## Hf2ZrTi2S10, ultrathin sheet, -1% in-plane uniaxial strain perpendicular to the shortest lattice vector
PBEsol results
ionization potential: 6.01 eV

## α-quartz SiO2, +1.5% biaxial strain parallel to (11-20)
HSE03 results
theoretical smallest direct gap: 7.643 eV
observed: unstrained SiO2 (P42/mnm): optical gap 8.75 eV (single crystal, 290 K, optical absorption threshold)

## BaSrHfTiO6 (P4/nmm, tetragonal)
SevenNet-0 (machine-learned potential) results
shear modulus (Hill average): 98.22 GPa
Young's modulus (Hill average): 245.2 GPa
elastic constant C11: 292.5 GPa
elastic constant C12: 104.7 GPa
elastic constant C13: 91.48 GPa
elastic constant C33: 302.2 GPa

## NiZnGe2 (P-3m1, trigonal)
TPSS results
density of states at the Fermi level: 0.388 states/eV per atom
mean Fermi velocity: 8.260 10⁵ m/s

## Al2NP (R3m, rhombohedral)
PBEsol results
formation energy: -0.70 eV/atom

## zinc-blende GaP (F-43m)
PBE+D3(BJ) results
shear modulus (Hill average): 50.28 GPa
Young's modulus (Hill average): 126.2 GPa
elastic constant C11: 132.2 GPa
elastic constant C12: 62.94 GPa
elastic constant C44: 64.53 GPa
observed: shear modulus 56 GPa (polycrystal, 298 K), Young's modulus 142.9 GPa (zincblende, isotropic polycrystal average), C11 141.2 GPa (single crystal, 300 K), C12 63 GPa (cubic, single crystal, 298 K), C44 70.33 GPa (single crystal, 300 K)

## w-BN (P63mc), -2% uniaxial strain along [11-20]
GW (G₀W₀@PBE) results
theoretical band gap: 6.53 eV
observed: unstrained BN (h-BN, P63/mmc): band gap 6.1 eV

## fresnoite-type Rb2V3O8
r2SCAN results
magnetic moment: 0.08 μB/atom

## Hf2WSiO8 (I-4m2)
PBEsol results
lowest optical phonon at the zone centre (negative if imaginary): -75.56 cm⁻¹

## beta-BiI, +3% strain along [100], no Poisson relaxation
HSE06@PBE results
theoretical smallest direct gap: 1.029 eV
observed: BiI (C2/m): band gap 0.14 eV (ARPES on cleaved)

## Si2GeSn (P3m1, trigonal), at 4 gigapascals
HSEsol results
theoretical band gap: 0.43 eV

## Pb2ZrTiO6 (P4mm, tetragonal), -1% biaxial strain parallel to (001)
PET-OMat-S (machine-learned potential) results
volume: 14.4 Å³/atom

## MoRu (Amm2, orthorhombic)
PBE results
remark: doubtful: it includes the strain energy of another functional's geometry
formation energy: 0.18 eV/atom

## Al2SeS (P-6m2)
PBE+D3 results
formation energy: -0.82 eV/atom

## InGa2Sb3 (P3m1, trigonal)
PET-OMAD-S (machine-learned potential) results
bulk modulus: 45 GPa

## alpha-PbO2-type SnO2
PBEsol results
density: 6.992 g/cm³
mean distance to the nearest neighbour: 2.041 Å
lattice constant a: 4.743 Å
lattice constant b: 5.751 Å
lattice constant c: 5.248 Å
shortest distance from Sn to another atom: 2.041 Å
observed: a = 4.714, b = 5.727, c = 5.214 Å (powder, X-ray diffraction, on the paper's own axes); SnO2 (tetragonal, P42/mnm): density 6950 kg/m³ (293 K)

## Mg2Zn2S3Se (P3m1, trigonal)
SevenNet-0 (machine-learned potential) results
lowest optical phonon at the zone centre (negative if imaginary): 49.80 cm⁻¹

## CaSn2ZnSe4 (P4mm, tetragonal), at 2 gigapascals
rev-vdW-DF2 results
change in volume: -5.184 %

## AgSiF6 (P-1, triclinic)
PBE results
volume: 13.5 Å³/atom

## HfPI (P3m1)
LDA results
lowest optical phonon at the zone centre (negative if imaginary): 84.82 cm⁻¹

## Ta2CrC3 (P-3m1, trigonal)
PBEsol results
density: 12.24 g/cm³
mean distance to the nearest neighbour: 2.147 Å
lattice constant a: 3.116 Å
lattice constant c: 7.260 Å
mean distance from the Cr site to its 6 nearest neighbours: 2.099 Å

## In2AlSb3 (I-4m2, tetragonal), +1% biaxial strain parallel to (001), zero out-of-plane strain
r2SCAN results
mean distance to the nearest neighbour: 2.782 Å
shortest distance from Al to its first shell of neighbours: 2.726 Å
longest distance from Al to its first shell of neighbours: 2.726 Å

## PbBi2Se4, ultrathin sheet, uniaxially strained in-plane by +3%, normal to a shortest lattice vector, remaining dimensions unchanged
PBE results
electron affinity: 5.23 eV

## Na2MgV2O7 (P-421m, tetragonal)
PBE+U results
volume: 15.4 Å³/atom